{"formula": "orthorhombic Al2MoTi", "sg": "Pmmm, no. 47", "case": "at 3 GPa", "xc": "WC", "theoretical band gap [eV]": 0.00}
{"formula": "ZnO", "sg": "F-43m", "xc": "DFT (PBE)", "volume [Å³ per atom]": 12.5, "experiment": "ZnO (P63mc): volume = 11.90 Å³/atom (293 K, diffraction)"}
{"formula": "AlB3N2P2", "case": "isolated sheet, +1.5% biaxial strain in its plane", "xc": "DFT (PBE)", "remark": "doubtful", "ionization potential [eV]": 5.47}
{"formula": "anatase-type O2Sn", "xc": "DFT-LDA", "energy relative to the P6222 structure [meV/atom]": -519.9}